First-principles data

* NiAs-type CoS [P63/mmc]: SevenNet-0 (machine-learned potential) (remark: without LO-TO splitting) highest zone-center phonon 309 cm⁻¹
* Ni4Zn3Al [I4/mmm], at 5 GPa: HSE06 (remark: without LO-TO splitting) highest zone-center phonon 341 cm⁻¹
* B₂Cl₃I₃ [P-6], 0.5 GPa: LDA (remark: without LO-TO splitting) highest zone-center phonon 931 cm⁻¹
* Sn₂Si₃C₄Ge [R3m], 6 GPa: r2SCAN (remark: without LO-TO splitting) highest zone-center phonon 845 cm⁻¹
* ScPdCuZn [F-43m]: MACE-MPA-0 (machine-learned potential) (remark: without LO-TO splitting) highest zone-center phonon 206 cm⁻¹
* Mg₂Bi₂O₇ [C2/m]: HSE06 (remark: without LO-TO splitting) highest zone-center phonon 845 cm⁻¹
* ZnY₂O₄ [Fd-3m]: r2SCAN (remark: without LO-TO splitting) highest zone-center phonon 558 cm⁻¹
* Li₃YSc₂S₃Te₃ [P31m], (10-10) biaxial strain, ε∥ = +1.6%, ε⊥ = 0: PBEsol (remark: without LO-TO splitting) highest zone-center phonon 355 cm⁻¹
* Cu₃ZnGa₂ [P4/mmm]: MACE-MPA-0 (machine-learned potential) (remark: without LO-TO splitting) highest zone-center phonon 180 cm⁻¹
* rhombohedral KNbO₃ [R3m], uniaxial [1-100] strain of +1.5%, laterally clamped: PBEsol (remark: without LO-TO splitting) highest zone-center phonon 568 cm⁻¹; vs expt.: unstrained KNbO3 (R3m): highest zone-centre phonon = 600 cm⁻¹ (A1(TO) frequency)
* Cd₃HgSb₄As₄ [R3m], +1.5% equibiaxial strain in (0001): r2SCAN (remark: without LO-TO splitting) highest zone-center phonon 172 cm⁻¹
* Cd₄SSe₃ [R3m]: Stillinger-Weber (force field) (remark: without LO-TO splitting) highest zone-center phonon 359 cm⁻¹
* Si₂Ge₃C [Imm2], +0.5% equibiaxial strain in (001): GFN1-xTB (tight binding) (remark: without LO-TO splitting) highest zone-center phonon 493 cm⁻¹
* AgHg2ScSe4 [I-42m]: r2SCAN (remark: without LO-TO splitting) highest zone-center phonon 265 cm⁻¹
* α-Ti [P63/mmc], +1% uniaxial strain along [11-20]: LDA (remark: without LO-TO splitting) highest zone-center phonon 210 cm⁻¹
* PbSi7C2Ge6 [Imm2]: PBEsol (remark: without LO-TO splitting) highest zone-center phonon 624 cm⁻¹
* Y₂PdTe [R-3m]: HSE06 (remark: without LO-TO splitting) highest zone-center phonon 158 cm⁻¹
* RbHg₄P₂Bi [R-3m]: r2SCAN (remark: without LO-TO splitting) highest zone-center phonon 211 cm⁻¹
* PtCoO2 [R-3m], +1.5% biaxial strain in the (10-10) plane: r2SCAN (remark: without LO-TO splitting) highest zone-center phonon 693 cm⁻¹; vs expt.: unstrained PtCoO2 (delafossite, R-3m): highest zone-centre phonon = 728 cm⁻¹ (A1g, highest of Raman-active modes only, Raman scattering)
* CaNiCu₂ [R3m]: HSE06 (remark: without LO-TO splitting) highest zone-center phonon 248 cm⁻¹
* V₅Pd [Cmmm]: MACE-MPA-0 (machine-learned potential) (remark: without LO-TO splitting) highest zone-center phonon 249 cm⁻¹
* La₂ZrScGe₂ [Immm], 8 GPa: HSE06 (remark: without LO-TO splitting) highest zone-center phonon 274 cm⁻¹
* CaGaAlSe₂S₂ [P2₁], -1.6% equibiaxial strain in (010): PBEsol (remark: without LO-TO splitting) highest zone-center phonon 442 cm⁻¹
* TaRhPt [P6₃/mmc]: HSE06 (remark: without LO-TO splitting) highest zone-center phonon 232 cm⁻¹
* AlBiO₃ [C2/m], -1% equibiaxial strain in (001): SevenNet-0 (machine-learned potential) (remark: without LO-TO splitting) highest zone-center phonon 607 cm⁻¹
* Na₂GaF₅ [P4/mmm]: HISS (remark: without LO-TO splitting) highest zone-center phonon 649 cm⁻¹
* RbCaH₂F [P4/mmm]: LDA (remark: without LO-TO splitting) highest zone-center phonon 1229 cm⁻¹
* BaAl₂AgGe [I4mm]: PET-MAD-S 1.6 (machine-learned potential) (remark: without LO-TO splitting) highest zone-center phonon 277 cm⁻¹
* WC-type WN, -1% equibiaxial strain in (10-10): HSE06 (remark: without LO-TO splitting) highest zone-center phonon 518 cm⁻¹
* ScMgAl [Imma]: HISS (remark: without LO-TO splitting) highest zone-center phonon 440 cm⁻¹
* Rh₅InAl₄ [P4/mmm]: PBEsol (remark: without LO-TO splitting) highest zone-center phonon 403 cm⁻¹
* Ge₆SiC [P3m1], -1.5% equibiaxial strain in (0001): r2SCAN (remark: without LO-TO splitting) highest zone-center phonon 647 cm⁻¹